Simulation summary

PBEsol gives RbBaBO3 [C2/m, no. 12] an energy of formation of -2.47 eV per atom. PBEsol predicts that ordered Cd0.25Zn0.75S0.25Se0.75 [Cm, no. 8] has a calculated band gap of 1.05 eV. Experimentally, NaNbO3 (Pbcm) has a static permittivity of 600 (single crystal). PBEsol gives ilmenite-type NaNbO3 [R-3] a static permittivity of 14.5. PBEsol+DMFT gives Pb2CuO4 [I4/mmm] a largest lasting moment of a d shell in the paramagnet of 0.037 μB, a largest instantaneous moment of a d shell of 0.834 μB and a mass enhancement of the quasiparticles of 1.044. AM05 predicts that ordered Al1.5Ga0.5CO [Fmm2, no. 42] (+1.6% strain along [010], no Poisson relaxation) (remark: doubtful) has a mean electronic relative permittivity of 5.806 and a long-wavelength refractive index (mean over directions) of 2.410. PBEsol predicts that Zn6S3Se2Te [P3m1, no. 156] ((0001) in-plane biaxial strain of +1.5%, no out-of-plane cell relaxation) (remark: without LO-TO splitting) has a top optical phonon of 318 cm⁻¹. PBEsol predicts that Li2AuAs [P63/mmc] has an energy of formation of -0.57 eV per atom. PBEsol predicts that HfNiP [P-6m2] (+1.2% biaxial strain in the (0001) plane) has a lowest optical phonon at the zone centre (negative if imaginary) of 134.3 cm⁻¹. PBEsol predicts that CaTiPd2 [P4/mmm, no. 123] has a lowest optical phonon at the zone centre (negative if imaginary) of 94.11 cm⁻¹, a resistivity from phonons at 300 K (in the basal plane) of 18.30 μΩ cm, a resistivity from phonons at 300 K (along c) of 39.78 μΩ cm, an electron-phonon coupling constant λ of 0.312 and an electrons' mean free path at 300 K of 6.048 nm. HSE06 gives ScAgCr2O8 [I-4m2, no. 119] (external pressure of 7.5 GPa) a calculated smallest direct gap of 1.392 eV. PBEsol predicts that ordered In0.2Ga0.8P0.4Sb0.6 [R3m, no. 160] (external pressure of 2 GPa) has a volume of 25.3 Å³ per atom. PET-OMAD-S (machine-learned potential) gives ordered Na0.5Li0.5BeP [P-3m1, no. 164] a shear modulus (Hill average) of 39.59 GPa, a Young's modulus (Hill average) of 94.94 GPa, an elastic constant C11 of 188.4 GPa, an elastic constant C12 of 45.76 GPa, an elastic constant C13 of 19.18 GPa and an elastic constant C33 of 44.98 GPa. PBEsol predicts that ordered FeRh3Al0.5Ga1.5 [I4mm, no. 107] has a volume of 13.2 Å³ per atom. r²SCAN+D4 gives Cs2AlCl5 [I4mm, no. 107] a volume of 33.7 Å³ per atom. LDA gives MgSc2GeO6 [R3, no. 146] a volume of 10.3 Å³ per atom. GFN1-xTB (tight binding) gives beta-Sn [I41/amd] (+0.5% uniaxial strain along [001]) a lowest optical phonon at the zone centre (negative if imaginary) of -57.42 cm⁻¹. PBEsol gives Cd2Sn2S3Se [Cm] a shear modulus (Hill average) of 11.04 GPa, a Young's modulus (Hill average) of 30.18 GPa, a Poisson's ratio (Hill average) of 0.367, a longitudinal speed of sound in a polycrystal of 3.070 km/s and a transverse speed of sound in a polycrystal of 1.408 km/s. HSE06 gives OsInO4 [P21/c, no. 14] a net moment of 0.17 μB per atom. As measured, YNbO4 (C2/c) has a volume of 12.36 Å³/atom (diffraction). r2SCAN predicts that YNbO4 [I41/amd, no. 141] has a volume of 14.6 Å³ per atom. LDA gives Cs3KPb4O6 [R3] a mean electron mass of 0.41 electron masses. PBEsol gives Mg2CoPtCu4 [I4/mmm, no. 139] (remark: not the ground state; without LO-TO splitting) a top optical phonon of 346 cm⁻¹. PBEsol0+SOC gives CdB2O4 [Cccm, no. 66] (+0.8% strain applied along the [100] axis) a calculated smallest direct gap of 5.577 eV. r2SCAN predicts that AgMgSbO4 [I-4, no. 82] has an energy of formation of -1.47 eV per atom. DD-PBE0 gives CdHg2S2Se [C2, no. 5] a calculated smallest direct gap of 1.853 eV.